Computed values

| crystal | symmetry | case | theory | remark | atomic volume [A^3/atom] | experiment |
|---|---|---|---|---|---|---|
| tetragonal PbHgCu$_{2}$S$_{4}$ | I-42m | - | WC | - | 22.1 | - |
| monoclinic GaSc$_{2}$YN$_{4}$ | Pm | - | DFT-HSE06 | - | 13.9 | - |
| monoclinic SnCdSiO$_{5}$ | C2/c | at p = 8 GPa | DFT-r2SCAN | - | 11.5 | - |
| cubic AlCu$_{2}$Ir | F-43m | - | DFT-r2SCAN | - | 12.8 | - |
| SrCa3Bi6 | C2 | - | DFT-PBEsol | - | 32.1 | - |
| CsRb2InBr2Cl2 | P2/m | - | DFT (LDA) | - | 35.0 | - |
| cubic Co$_{4}$CuNb | F-43m | - | SOGGA | - | 11.4 | - |
| rhombohedral Cd$_{2}$Mg$_{2}$KP$_{3}$ | R-3m | - | DFT-HSE06 | - | 23.9 | - |
| ZrPtPdIn | F-43m | - | DFT (LDA) | - | 17.1 | - |
| trigonal Sr$_{2}$RaSe$_{3}$ | P-3m1 | ε$_{biax}$ = +2% in the (11-20) plane | PET-MAD-S 1.6 (machine-learned potential) | - | 34.6 | - |
| cubic TaAlPb$_{2}$O$_{6}$ | Fm-3m | - | WC | - | 12.0 | - |
| orthorhombic AlY$_{2}$Si$_{2}$ | Immm | ε$_{biax}$ = -0.5% in the (001) plane | DFT-r2SCAN | - | 20.2 | unstrained AlY2Si2 (Immm): volume = 20.17 Å³/atom (diffraction) |
| tetragonal CoTiSi | P4/nmm | - | DFT (LDA) | - | 12.7 | - |
| Zn7Se4S2Te | Cm | - | Stillinger-Weber (force field) | - | 22.9 | - |
| In2BiS | R-3m | - | DFT-HSE06 | doubtful: it relaxed to a cell whose proportions differ from the given one's by over 8% | 26.3 | - |
| monoclinic Sr$_{2}$P$_{2}$O$_{7}$ | C2/m | - | DFT-PBEsol | - | 14.6 | Sr2P2O7 (Pna21): volume = 14.42 Å³/atom (diffraction) |
| chalcostibite CuSbS$_{2}$ | - | at p = 4 GPa | DFT-r2SCAN | - | 19.6 | CuSbS2 (Pnma) at ambient pressure: volume = 20.69 Å³/atom (diffraction) |
| cubic Mg$_{3}$NSb | Pm-3m | at p = 5 GPa | DFT-PBEsol | - | 15.5 | - |
| rhombohedral In$_{2}$Zn$_{2}$O$_{5}$ | R3m | - | DFT-PBEsol | - | 12.9 | - |
| monoclinic TaSn$_{2}$Se$_{4}$Te$_{2}$ | C2/m | ε$_{biax}$ = -1% in the (001) plane | r²SCAN+D3(BJ) | - | 27.3 | - |
| orthorhombic Zr$_{2}$InScN$_{4}$ | Cmmm | - | DFT-r2SCAN | - | 12.1 | - |
| In2Si2O7 | Fd-3m | - | MACE-MPA-0 (machine-learned potential) | - | 9.9 | In2Si2O7 (C2/m): volume = 11.89 Å³/atom (300 K, diffraction) |
| tetragonal NiYSi | P4/nmm | - | DFT-r2SCAN | - | 17.7 | - |
| triclinic MoNbW$_{8}$ | P-1 | - | HSEsol+SOC | - | 15.7 | - |